Simulation summary

Hf2VN3 (P-3m1, no. 164) by PBEsol (remark: doubtful) -> elastic stiffness constant C33 461.9 GPa, elastic stiffness constant C44 212.6 GPa, Voigt-Reuss-Hill Poisson ratio ν_VRH 0.253, longitudinal sound velocity vl (polycrystalline) 6.559 km/s, isotropic aggregate VS 3.770 km/s, Debye temperature derived from elastic moduli 570.0 K
Mo3RuCo2Si3 (P3m1), Ga substituting for Si (next to 3 Co, 3 Mo, 1 Ru and 3 Si), 1 in 12 by PBEsol -> substitution energy 0.65 eV
Pt5Ni3Ge7Si (Pm, no. 6), Ge-site Al (site 7 of 7), 1 in 21 by HISS -> DOS within ~0.4 eV of EF 0.198 states/eV per atom
rock-salt TaC (Fm-3m), Ge substituting for C, 1 in 27 by PET-MAD-S 1.6 (machine-learned potential) -> substitution energy 3.43 eV
hexagonal U3O8, (10-10) surface plane, 17.6 Å film by PBEsol -> magnetization M 0.18 μ_B/atom
Hf3S2SeTe3 (Cm, no. 8), isolated sheet, 1 layer by r2SCAN+D3(BJ) -> electron affinity χ 4.77 eV
CaLaPTe (R3m, no. 160), (11-20) surface plane, 15.1 Å film by HSE12 -> IP 4.42 eV
BiNbO4 (I41/a), (101) surface, 9.6 Å film by HSE06 -> computed minimum direct band gap 4.429 eV [experiment: bulk BiNbO4 (P-1): band gap = 3.36 eV (powder, diffuse reflectance)]
VMoB2 (Pmc21, no. 26) by RPA@r2SCAN -> formation energy per atom -0.68 eV atom⁻¹
MgY2HfO6 (P21/c, no. 14), (010) surface plane, 5.7 Å film by HISS (remark: doubtful: it includes the strain energy of another functional's geometry) -> E_surf 1.50 J/m2
WMo11 (Immm, no. 71), neutral Mo monovacancy (site 1 of 5), 24-atom cell by PBEsol -> DOS within ~0.4 eV of EF 0.688 states/eV per atom
HfNiP (Pnma, no. 62), (010) surface plane, 7.3 Å film by rev-vdW-DF2 -> computed energy gap 0.00 eV
HfGeO4 (I41/a), Ir substituting for Hf, 1 in 10 by r2SCAN (remark: doubtful: two programs disagree under PBEsol) -> substitution energy 11.73 eV
MgCdS2 (Pmc21), (110) surface, 14.1 Å film by HISS+SOC -> IP 7.20 eV
YAgS2 (P-421m, no. 113) by LDA -> cell volume per atom 20.4 Å³ per atom
ordered In3Se1.5S2.5 (R3m, no. 160) by optPBE-vdW -> DOS within ~0.4 eV of EF 0.332 states/eV per atom